Simulation summary

compound  symmetry  system  method  remark  CBM depth below vacuum [eV]  observed
monoclinic SrScCuTe3  No. 11  (010) slab, film thickness 10.5 Å  r2SCAN meta-GGA  -  3.9  -
orthorhombic RbSr2TaO5  No. 71  (010) slab, film thickness 6.2 Å  r2SCAN meta-GGA  -  2.1  -
rhombohedral ZnPbF6  No. 148  (10-10) slab, film thickness 7.6 Å  DFT (PBEsol)  -  7.8  -
HgZnTe2  Pna21  (100) surface, 7.7 Å film  r2SCAN meta-GGA  -  3.9  -
YHSe2  -  neutral vacancy on the Se sublattice (4-fold site) in a sheet, 32-atom host supercell  HSEsol  -  4.0  -
rhombohedral Ta2WMoO11  No. 160  2D sheet, thickness of 2 layers  HSE06 hybrid DFT  doubtful  5.9  -
orthorhombic CsKC2  No. 62  (010) slab, film thickness 11.7 Å  HISS  -  0.6  -
tetragonal Cs2PdI2Cl4  No. 139  (100) slab, film thickness 8.0 Å  DFT (PBEsol)  -  5.1  -
orthorhombic BaSrZnP2  No. 36  (110) slab, film thickness 8.2 Å  vdW-DF3-opt2  -  2.2  -
W2MoS4Te2  -  sheet  HSEsol  doubtful  3.3  -
monoclinic BaAgSbSe3  No. 11  (010) slab, film thickness 12.7 Å  HISS+SOC  -  3.3  -
rock-salt NaCl  Fm-3m  (001) surface, 14.0 Å film  DFT (PBEsol)  -  1.7  NaCl (Fm-3m): electron affinity 0.8 eV (published photoelectric threshold minus luminescence-excitation gap)
Pb3CdS2Se2  R-3m  (11-20) surface, 6.2 Å film  HISS+SOC  -  4.8  -
AgAlS2  Pna21  (100) surface, 9.9 Å film  r²SCAN+D4  -  3.9  -
Cd2OS  Cm  (010) surface, 3.9 Å film  r²SCAN+D3(BJ)  -  4.1  -
AsP  -  2D sheet  r²SCAN+D3(BJ)  -  3.9  -